{"compound": "CdSnO3 (cadmium metastannate)", "space_group": "C2/m", "system": "(100) facet, 17.4 Å slab", "method": "DFT-PBE", "calculated band gap [eV]": 0.7, "experimental value": "bulk CdSnO3 (Pnma): band gap 3.0 eV (powder)"}
{"compound": "MoSeTe", "space_group": "P-3m1", "system": "ultrathin sheet, 4L", "method": "DFT (LDA)", "calculated band gap [eV]": 0.4}
{"compound": "Sc4In4AlGaN10", "space_group": "Pm", "method": "optB88-vdW", "calculated band gap [eV]": 1.8}
{"compound": "ZrO2 (zirconium(IV) oxide)", "system": "(100)-cut slab, roughly 9 Å in thickness, outermost Zr sites occupied by Ti", "method": "DFT-PBE", "calculated band gap [eV]": 1.6}
{"compound": "TeS3(111) surface", "space_group": "Im-3m", "system": "8.0 Å slab", "method": "DFT-PBEsol", "calculated band gap [eV]": 0.0}
{"compound": "Ga5NP3As", "space_group": "Imm2", "method": "optB88-vdW", "calculated band gap [eV]": 0.5}
{"compound": "HfSSe", "space_group": "P3m1", "system": "ultrathin sheet, 3L", "method": "HSE06@PBE", "calculated band gap [eV]": 1.4}
{"compound": "hexagonal lanthanum sesquioxide", "space_group": "P-3m1", "method": "DFT-HSE06", "calculated band gap [eV]": 5.3, "experimental value": "band gap 5.4 eV"}
{"compound": "MgCdHgZnTe4", "space_group": "I-4", "method": "HSE06@PBE", "calculated band gap [eV]": 1.7}
{"compound": "KCdCl3 (potassium trichlorocadmate)", "space_group": "Pnma", "system": "(010) facet, 6.1 Å slab", "method": "DFT-HSE06", "calculated band gap [eV]": 4.9}
{"compound": "BaNCSCl", "space_group": "P21/m", "method": "DFT-HSE06", "calculated band gap [eV]": 5.2}
{"compound": "hcp Ag", "space_group": "P63/mmc", "system": "(11-20) surface, 5.9 Å film", "method": "rev-vdW-DF2", "calculated band gap [eV]": 0.0, "experimental value": "bulk Ag (phase not stated): band gap 0 eV (a metal, no gap)"}
{"compound": "AgCuAl2", "space_group": "Cm", "method": "DFT-PBE", "calculated band gap [eV]": 0.0}
{"compound": "GeSi2N4(010) surface", "space_group": "P2_1/m", "system": "5.9 Å slab", "method": "PBE0@PBE", "calculated band gap [eV]": 3.7}
{"compound": "C54 titanium digermanide(010) surface", "space_group": "Fddd", "system": "6.5 Å slab", "method": "DFT-PBE", "calculated band gap [eV]": 0.0, "experimental value": "bulk TiGe2 (Fddd): band gap 0 eV (metallic, no gap)"}
{"compound": "Ba2SrPt3Sb3", "space_group": "R32", "system": "(10-10) surface, 9.1 Å film", "method": "DFT-r2SCAN", "calculated band gap [eV]": 0.0}
{"compound": "ZrSc3B2C4", "space_group": "Amm2", "method": "DFT-r2SCAN", "calculated band gap [eV]": 0.0}
{"compound": "Si5C3", "space_group": "P-43m", "method": "DFT-HSE06", "calculated band gap [eV]": 0.0}
{"compound": "BiSb3Se2Te4", "space_group": "Cm", "method": "HSE06@PBE", "calculated band gap [eV]": 0.4}
{"compound": "NbTa2O6(10-10) surface", "space_group": "P-3m1", "system": "12.6 Å slab", "method": "DFT-r2SCAN", "calculated band gap [eV]": 0.0}
{"compound": "BaCaSi4(110) surface", "space_group": "C222_1", "system": "6.5 Å slab", "method": "DFT-PBEsol", "calculated band gap [eV]": 0.0}
{"compound": "Mg2ZnO3(100) surface", "space_group": "C2/m", "system": "12.8 Å slab", "method": "HSE06@PBE", "calculated band gap [eV]": 4.1}
{"compound": "O3I", "space_group": "P-1", "method": "PBE0@PBE", "calculated band gap [eV]": 3.9}
{"compound": "InN (indium mononitride)", "system": "(11-20)-cut slab, ~7 Å thick", "method": "HSE06@PBE", "calculated band gap [eV]": 1.1}